cubic In3GaN4 (P-43m), +0.75% biaxial strain in the (001) plane by PW91 (remark: doubtful: so small a gap may close between the k-points) => calculated bandgap 0.05 eV
rhombohedral Cd2TiSnO6 (R3) by PBE+rVV10L => calculated minimum direct energy gap 2.343 eV
M'-yttrium tantalate, +1% biaxial strain in the (100) plane, other dimensions held by TPSS => directional harmonic mean hole mass ⟨1/mh*⟩⁻¹ 1.931 mₑ
hexagonal SrMnS3 (P63mc) by MACE-MPA-0 (machine-learned potential) (remark: without LO-TO splitting) => highest optical phonon frequency at Γ 316 cm-1
tetragonal MoW (P4/mmm) by DFT-PBE => mean carrier speed at the Fermi energy 5.926 10⁵ m/s, unscreened plasma energy averaged over polarisation directions 8.357 eV, Drude ħω_p (ab-plane component) 8.290 eV, Drude plasma energy ħω_p along the c axis 8.489 eV, (ρλ)_avg over directions 5.462 10⁻¹⁶ Ω m², in-plane ρλ product 5.384 10⁻¹⁶ Ω m²
rhombohedral In4AlP3As2 (R3m), -1.6% biaxial strain in the (0001) plane by DFT-PBE => atomic volume 25.8 Å3/atom
tetragonal lutetium niobate (LuNbO4) (P-4m2) by DFT-PBEsol (remark: doubtful) => average electron effective mass 0.58 mₑ
BiSbSe2Te, isolated sheet, +0.75% biaxial strain in its plane by PET-OMat-S+D3(BJ) (machine-learned potential) => lowest q = 0 optical phonon frequency ν_opt (minus sign if imaginary) 47.76 cm-1
trigonal Cd4S3Te (P3m1), -3.6% biaxial strain in the (0001) plane by DFT-PBEsol => E(ε) − E(0) 20.89 meV per atom, mean in-plane normal stress in the tension-positive convention -3.358 GPa
trigonal In3GaSe3S (P3m1), -1.2% biaxial strain in the (0001) plane by PBE+D3(BJ) => E(ε) − E(0) 2.116 meV per atom, mean in-plane normal stress in the tension-positive convention -1.060 GPa
NaMnMo2O8 (C2/c) by PBE+U => lattice constant a 9.736 Å, b lattice parameter 11.94 Å, cell length c 5.013 Å, conventional-cell β 92.50 °
Sb4Se3Te3, isolated sheet, +2.25% uniaxial strain along a shortest lattice vector, other dimensions held by DFT-PBE => VBM depth below vacuum 5.27 eV
orthorhombic TaW (Cmmm) by DFT-PBEsol => near-Fermi-level density of states (DOS, window half-width ≈ 0.2 eV) 0.709 states/eV per atom, mean carrier speed at the Fermi energy 6.643 10⁵ m/s
trigonal ZrWMo2N4 (P-3m1) by PET-OMat-S (machine-learned potential) => atomic volume 10.6 Å3/atom
rhombohedral SnZn4O5 (R3m) by DFT-PBEsol => E_form -1.35 eV atom⁻¹
monoclinic Y4Sc2InGaN8 (Pm) by PET-OMat-S (machine-learned potential) => E_form -1.30 eV atom⁻¹
hexagonal NiCoIn (P63/mmc) by SCAN => near-Fermi-level density of states (DOS, window half-width ≈ 0.2 eV) 1.044 states/eV per atom, spin polarization around the Fermi energy -59.05 %, largest local spin magnetic moment μ_spin 1.588 Bohr magnetons
fluorite-type lanthanum dihydride (Fm-3m) by DFT-PBEsol => atomic volume 14.6 Å3/atom [measured: volume = 15.00 Å³/atom (diffraction)]
rhombohedral BaCdF2Cl2 (R-3m) by HSE06@PBE => calculated minimum direct energy gap 5.409 eV
trigonal Au2CuIn (P3m1) by MS2 => near-Fermi-level density of states (DOS, window half-width ≈ 0.2 eV) 0.265 states/eV per atom, mean carrier speed at the Fermi energy 8.798 10⁵ m/s
rhombohedral YSc3Al3N7 (R3m) by PET-OMAD-S (machine-learned potential) => B0 208 GPa
CaMnF5 (C2/c) by PBE+U => magnetic moment per atom 0.00 Bohr magnetons per atom
SiC (P3m1) by DFT (r2SCAN) => relative energy E_rel (reference: P63mc structure) 0.87 meV per atom
lead selenide (PbSe), isolated sheet, +1.2% biaxial strain in its plane by optB88-vdW => VBM depth below vacuum 4.84 eV